Computed values

Calculations on Sn2Si3C2Ge3 [R3m] with PET-MAD-S 1.6 (machine-learned potential) yield an average volume per atom of 19.1 Å³ per atom.
Calculations on Mg3CdSnSiO8 [R3m] with DFT-r2SCAN yield an average volume per atom of 11.1 Å³ per atom.
With DFT-PBE, we obtain for SrCa2La [P4/mmm] an average volume per atom of 41.7 Å³ per atom.
With PET-OMat-S (machine-learned potential), we obtain for the osmium iron nickel boride OsFe2NiB4 [Pm] an average volume per atom of 8.6 Å³ per atom.
Calculations on rocksalt TiN [Fm-3m] with GFN1-xTB (tight binding) yield an average volume per atom of 9.2 Å³ per atom. When it is measured, the volume is 9.49 Å³/atom (diffraction).
With EAM (force field), we obtain for intermetallic AgCu2 [P-3m1] an average volume per atom of 13.8 Å³ per atom.
With MACE-MPA-0 (machine-learned potential), we obtain for intermetallic Fe2Co3 [I4/mmm] an average volume per atom of 11.6 Å³ per atom.
With MACE-MPA-0 (machine-learned potential), we obtain for the scandium niobium oxide ScNbO4 [C2/c] an average volume per atom of 11.5 Å³ per atom.